trigonal Mg4S2SeTe (space group #156) was studied in PET-OMat-S (machine-learned potential), where its softest optical mode frequency at q = 0 (negative if unstable) equals 36.80 cm-1.
Within DFT-PBE, trigonal PdCo2 (space group #164) is found to have a cell parameter a of 2.629 Å, a unit cell dimension c of 6.301 Å, a ρ of 9.875 g cm⁻³ and a nearest-neighbor distance averaged over all atoms of 2.495 Å.
Experiment gives NbBa2YO6 (Fm-3m) a density of 6.11 g/cm³. Within DFT-PBEsol, tetragonal NbBa2YO6 (space group #123) is found to have a ρ of 6.085 g cm⁻³, a nearest-neighbor distance averaged over all atoms of 2.211 Å, a cell parameter a of 4.229 Å, a unit cell dimension c of 8.430 Å and an avg. NN distance at the Y site (6 neighbors) of 2.177 Å.
Within GFN1-xTB (tight binding), rhombohedral PbSnSi6 (space group #160) is found to have an elastic constant C44 of 13.66 GPa, a ν_H of 0.370, a v_L (polycrystal) of 3.913 km/s, a speed of sound (shear waves, polycrystal) of 1.775 km/s and a θ_D^el of 204.8 K.
Within PBE0@PBE, trigonal ZnCaO2 (space group #156) is found to have a theoretical smallest direct gap of 4.795 eV.
Within DFT-PBEsol, rhombohedral CrGeO3 (space group #148) (remark: doubtful: it relaxed to a cell whose proportions differ from the given one's by over 8%) is found to have a magnetization M of 0.00 Bohr magnetons per atom.
Within GFN1-xTB (tight binding), rhombohedral Ge7Si3 (space group #160) (remark: doubtful: the gap is so narrow that the bands may be crossed or inverted) is found to have a theoretical band-gap energy of 0.11 eV.
Experiment gives VLuO4 (I41/amd) a band gap of 3.8 eV (single crystal). Within HSEsol, zircon-type VLuO4 is found to have a theoretical band-gap energy of 4.34 eV.
orthorhombic Co6Fe (space group #63) was studied in SevenNet-l3i5 (machine-learned potential), where its average volume per atom equals 11.5 Å³/atom.
LaFeAl2O6 (space group P4/mmm) was studied in SevenNet-0 (machine-learned potential) (remark: not the ground state; without LO-TO splitting), where its highest optical phonon frequency at Γ equals 935 cm-1.
Experimentally, CrSi2 (P6422) has a highest zone-centre phonon of 456 cm⁻¹ (the highest Raman-active mode, at 295 K, by Raman spectroscopy, on a single crystal). Within DFT-PBE, C40 CrSi2 (remark: without LO-TO splitting) is found to have a highest optical phonon frequency at Γ of 467 cm-1.
A sheet of TaPtS3Se (-2% biaxial strain in its plane) was studied in DFT-r2SCAN, where its average DOS within approximately ±0.2 eV of the Fermi level equals 0.574 states/eV per atom.
Within PET-OMat-S (machine-learned potential), orthorhombic V3ZrN4 (space group #65) (remark: not the ground state; without LO-TO splitting) is found to have a highest optical phonon frequency at Γ of 632 cm-1.
Within DFT-PBEsol, trigonal SiGe (space group #164) is found to have a cell parameter a of 3.923 Å, a unit cell dimension c of 12.86 Å, a ρ of 3.904 g cm⁻³, a nearest-neighbor distance averaged over all atoms of 2.387 Å and a shortest interatomic distance involving Si of 2.341 Å.
GeSiCSn (space group Pm) was studied in DFT-PBEsol, where its cell parameter a equals 6.699 Å, its b lattice parameter equals 3.279 Å, its unit cell dimension c equals 6.762 Å, its ρ equals 5.305 g cm⁻³, its nearest-neighbor distance averaged over all atoms equals 2.096 Å and its cell angle beta (conventional cell) equals 102.7 degrees.
Ni4Hg3Si3 (space group Pm) was studied in DFT-PBEsol (remark: doubtful), where its cell parameter a equals 5.581 Å.
CsCl-type RuSi (space group Pm-3m) (on the lattice of RuAl) was studied in DFT-PBEsol, where its bulk elastic modulus equals 200 GPa.
In the lab, unstrained CuI (P63mc) shows a volume of 28.51 Å³/atom (diffraction). wurtzite CuI (+1.6% uniaxial strain along [0001]) was studied in DFT-PBE, where its average volume per atom equals 28.3 Å³/atom.
Within AM05, rhombohedral ZnCdS2 (space group #160) (-3% biaxial strain in the (0001) plane, other dimensions held) is found to have a total energy per atom referenced to zero strain of 19.71 meV/atom and a half-trace of the in-plane stress tensor (compression negative) of -4.923 GPa.
tetragonal Al2InP3 (space group #119) was studied in DFT (LDA), where its softest optical mode frequency at q = 0 (negative if unstable) equals 86.17 cm-1 and its relative permittivity ε_r (electronic contribution, averaged over directions) equals 9.104.
Within PET-OMAD-S (machine-learned potential), SrHfO3 (space group P4/mbm) (-1.5% biaxial strain in the (110) plane) is found to have a total energy per atom referenced to zero strain of 7.660 meV/atom and a half-trace of the in-plane stress tensor (compression negative) of -6.208 GPa.
rhombohedral SnLi2TeO6 (space group #146) was studied in DFT-r2SCAN, where its directionally averaged hole effective mass (harmonic mean) equals 2.490 mₑ.
Within Stillinger-Weber (force field), rhombohedral HgCdSeTe (space group #160) (at 2 GPa) (remark: without LO-TO splitting) is found to have a highest optical phonon frequency at Γ of 249 cm-1.
As measured, Bi2Pt (pyrite, Pa-3) has a density of 13.526 g/cm³ (298 K). tetragonal Bi2Pt (space group #139) was studied in PBE+D3(BJ), where its cell parameter a equals 3.394 Å, its unit cell dimension c equals 12.62 Å, its ρ equals 14.00 g cm⁻³ and its nearest-neighbor distance averaged over all atoms equals 2.971 Å.
Within DFT-HSE06, a two-dimensional crystal of NaSbBr4 (on the lattice of AgSbBr4) is found to have an electron affinity χ of 4.41 eV.
Within DFT-PBE, orthorhombic WMo3Si8 (space group #71) is found to have a heat of formation of -0.46 eV atom⁻¹.
A sheet of VPtS2Se2 (on the lattice of SnPtS2Se2) was studied in DFT-PBE, where its maximum atom-resolved spin moment equals 1.127 Bohr magnetons.
orthorhombic AlCuFe2 (space group #47) was studied in RPBE, where its average DOS within approximately ±0.2 eV of the Fermi level equals 0.499 states/eV per atom, its average electron speed at the Fermi level equals 3.872 10⁵ m/s, its spin polarization around the Fermi energy equals -27.37 % and its maximum atom-resolved spin moment equals 2.264 Bohr magnetons.
In the lab, unstrained InCuSe2 (I-42d) shows a volume of 24.26 Å³/atom (diffraction). chalcopyrite InCuSe2 (+1.6% biaxial strain in the (100) plane) was studied in DFT-PBEsol, where its average volume per atom equals 24.3 Å³/atom.
tetragonal ZnBa3P2Te (space group #123) was studied in DFT (LDA), where its average volume per atom equals 33.7 Å³/atom.
Within PBE+D3(BJ), trigonal Sn3TiS7Se (space group #156) (-2.4% uniaxial strain along [1-100]) is found to have a cell parameter a of 3.558 Å, a unit cell dimension c of 23.47 Å, a ρ of 4.497 g cm⁻³, a nearest-neighbor distance averaged over all atoms of 2.524 Å, a d_min(S–first shell) of 2.403 Å and a longest center-to-vertex distance in the S coordination polyhedron of 2.571 Å.
Ga4N3Sb (space group P3m1) was studied in DFT (LDA), where its average volume per atom equals 14.8 Å³/atom.